CuPbSiP3 in Cm, No. 8; GGA-PBEsol; density of states N(E) averaged over approximately EF ± 0.4 eV: 0.221 states/eV per atom
SrRu2O6 in P63/mcm; r²SCAN; lattice parameter a: 5.247 Å; unit-cell edge length c: 10.37 Å; theoretical density: 5.182 g/cc; average nearest-neighbour interatomic distance: 1.999 Å
Rh5Pt3 in I-4m2; MACE-MPA-0 (machine-learned potential) (remark: without LO-TO splitting); highest-frequency Γ mode without LO–TO splitting: 201 1/cm
C14H10N4O4 in P-1, No. 2, P = 1.5 GPa; HSE06+D3; calculated direct band gap: 4.187 eV
Ba2BiVN4 in P4mm, No. 99; r²SCAN; density of states N(E) averaged over approximately EF ± 0.2 eV: 0.156 states/eV per atom
Ti3Se4 in C2/m, No. 12, [010]–[001] shear strain: +3.6%; GGA-PBEsol; density of states N(E) averaged over approximately EF ± 0.2 eV: 0.849 states/eV per atom; spin polarization ratio near the Fermi energy: 5.98 %; strain-induced change in total energy: 3.837 meV/atom; tangential stress: 1.815 GPa
IrGe in Pnma; HSEsol; calculated energy band gap: 0.00 eV [experiment: band gap = 0 eV (a metal, no gap)]
SrCa2Pt9 in R-3m, No. 166; r²SCAN (remark: doubtful: it includes the strain energy of another functional's geometry); enthalpy of formation: -0.82 eV per atom
Ca2LaPt2PdGa3 in Amm2, No. 38, P = 9 GPa; HSE; volume per atom: 18.9 Å³/atom
Ge3Bi2Te6 in R-3m, +3.6% shear strain between [1-100] and [0001]; DFT-LDA; direction-averaged hole mass mh (harmonic mean): 0.049 m_e; strain-induced change in total energy: 4.467 meV/atom; tangential stress: 1.090 GPa
W2S3I2Br2 in P1; r2SCAN+rVV10 (remark: doubtful: the cells may differ in a second way, such as a distortion that only some of them made, so their differences needn't come from the stated change); average nearest-neighbour interatomic distance: 2.410 Å; ⟨d⟩ from the S site to its 2 NNs: 2.261 Å
Cs2RbTl3I6 in C2/m, No. 12, (001) biaxial strain, ε = -3.6%; r²SCAN; strain-induced change in total energy: 5.053 meV/atom; average in-plane stress (σxx + σyy)/2 (tensile > 0): -0.453 GPa
ordered Si0.5Ge2.5N4 in Pm, No. 6, [001]–[010] shear strain: +1.8%; HSE (remark: doubtful: two programs disagree under PBEsol); direction-averaged hole mass mh (harmonic mean): 7.272 m_e
C2HgN2Se2 in P2_1/c, No. 14, -3% strain along the [010] axis, no transverse cell relaxation; rVV10; conduction-band effective mass: 0.90 m_e
LiZn2ScO4 in Aem2; G0W0+BSE; refractive index at 589 nm including excitonic effects: 1.946
Mn2Co2Pd2GaAl in P-4m2; HSE; density of states N(E) averaged over approximately EF ± 0.2 eV: 0.312 states/eV per atom; spin polarization ratio near the Fermi energy: -18.54 %; maximum spin magnetic moment on a single atom: 4.154 Bohr magnetons
Si5Se6 in C2/m, No. 12; MACE-MPA-0 (machine-learned potential); volume per atom: 21.4 Å³/atom
Pb2Cd3SnS6 in P3m1, No. 156; PET-OMAD-S (machine-learned potential); enthalpy of formation: -0.52 eV per atom
TiCu2Ga5 in I4/mmm, -0.5% biaxial strain in the (001) plane; GGA-PBEsol; density of states N(E) averaged over approximately EF ± 0.2 eV: 0.286 states/eV per atom; strain-induced change in total energy: 0.323 meV/atom; average in-plane stress (σxx + σyy)/2 (tensile > 0): -0.737 GPa
MgHg2S2Se in Cmc21; TPSSh; calculated energy band gap: 1.40 eV
SnHg2ZnTe4 in R3m, No. 160; vdW-DF2; enthalpy of formation: -0.12 eV per atom
Co2PtNi in Amm2, No. 38, (100) biaxial strain, ε = -1.5%; GGA-PBEsol; lattice parameter a: 4.141 Å; b-axis lattice constant: 5.070 Å; unit-cell edge length c: 8.725 Å; theoretical density: 13.48 g/cc; average nearest-neighbour interatomic distance: 2.457 Å; shortest center-to-vertex distance in the Ni coordination polyhedron: 2.453 Å
ZnWS4 in P2/c; GGA-PBEsol; shear modulus (VRH average): 16.61 GPa; Hill-averaged Young's modulus: 41.43 GPa; polycrystalline Poisson's ratio ν (Hill average): 0.247; vL (polycrystal): 3.106 km s⁻¹; polycrystalline transverse sound velocity: 1.801 km s⁻¹; elastic Debye temperature θD: 217.8 K
CdAl2C in P6_3/mmc, No. 194; MACE-MPA-0 (machine-learned potential) (remark: without LO-TO splitting); highest-frequency Γ mode without LO–TO splitting: 479 1/cm
C10H8N6 in P21, at 1 GPa; r2SCAN+D3(BJ); volume per atom: 9.5 Å³/atom [experiment: C10H8N6 (P21) at ambient pressure: volume = 10.59 Å³/atom (172 K, diffraction)]
rock-salt ZnO in Fm-3m; GW (G0W0 from HSE06); calculated energy band gap: 3.03 eV [experiment: ZnO (wurtzite, P63mc): band gap = 3.37 eV (bulk)]
HfTi2Cr2N5 in R3m, -3.6% biaxial strain in the (10-10) plane; GGA-PBEsol; volume per atom: 8.9 Å³/atom
ordered NbReS3.5Te0.5 in Pm, No. 6, [010] axis strained uniaxially by +1.5%; HISS; conduction-band effective mass: 0.90 m_e
YGe2 in Cmcm, No. 63, at the lattice parameters of YSi2; SCAN; density of states N(E) averaged over approximately EF ± 0.2 eV: 0.394 states/eV per atom
BaCu2P2 in I4/mmm, +1.2% biaxial strain in the (100) plane; PET-OMat-S (machine-learned potential); volume per atom: 19.7 Å³/atom
Sn2Cr3Se8 in C2/m, No. 12; PBEsol+DMFT; maximum long-time d-shell magnetic moment in the paramagnetic phase: 3.281 Bohr magnetons; largest instantaneous d-shell magnetic moment: 3.506 Bohr magnetons
Ir5CoAl4 in P4/mmm, No. 123, (001) biaxial strain, ε = +0.5%; GGA-PBEsol; density of states N(E) averaged over approximately EF ± 0.2 eV: 0.535 states/eV per atom; spin polarization ratio near the Fermi energy: -58.24 %; maximum spin magnetic moment on a single atom: 1.958 Bohr magnetons; magnetocrystalline anisotropy per atom (positive favours an easy axis over an easy plane): 0.324 meV/atom; volumetric magnetocrystalline anisotropy Kmc (positive for easy axis, negative for easy plane): 3.906 MJ/m³; orbital magnetic moment of the most magnetic element: 0.025 Bohr magnetons